DFT results

1. Ba2IrZnO6 [Fm-3m], -2% biaxial strain in the (001) plane: PBEsol+SOC (remark: not the ground state) magnetic moment 0.15 μB per atom
2. Ag1 In1 Mn1 S3 [P1]: DFT (r2SCAN) magnetic moment 0.00 μB per atom
3. In1 Ni2 [Fd-3m], using the Cu2In cell parameters: DFT (LDA) magnetic moment 0.00 μB per atom
4. Au2NiGa [P4/mmm], on the lattice of Ir2NiGa: DFT (r2SCAN) magnetic moment 0.00 μB per atom
5. Co1 Ir1 [Fddd]: DFT (LDA) magnetic moment 0.39 μB per atom
6. V2CO [P4/mmm]: r2SCAN-L (remark: not the ground state; doubtful) magnetic moment 0.26 μB per atom
7. Fe1 Pt5 [Cmmm]: DFT-PBEsol magnetic moment 0.75 μB per atom
8. Ba10LaEu [I4/mmm]: DFT (r2SCAN) magnetic moment 0.67 μB per atom
9. Fe2CoSi [I-4m2]: DFT (LDA) magnetic moment 1.21 μB per atom [observed: Fe2CoSi (inverse Heusler Xa (Hg2CuTi type), F-43m): saturation moment per atom = 1.248 μB]
10. Co1 Nb1 O3 [R-3]: DFT-PBEsol (remark: not the ground state) magnetic moment 0.40 μB per atom
11. Al1 Co1 Mn2 [F-43m], under uniaxial strain of -0.5% in the [001] direction: HLE17 magnetic moment 2.07 μB per atom [observed: unstrained Al1 Co1 Mn2 (F-43m): saturation moment per atom = 0.5 μB (polycrystal, 5 K, SQUID magnetometry)]
12. Cs3 Cu1 F6 [P-1], at 4 GPa: HISS magnetic moment 0.20 μB per atom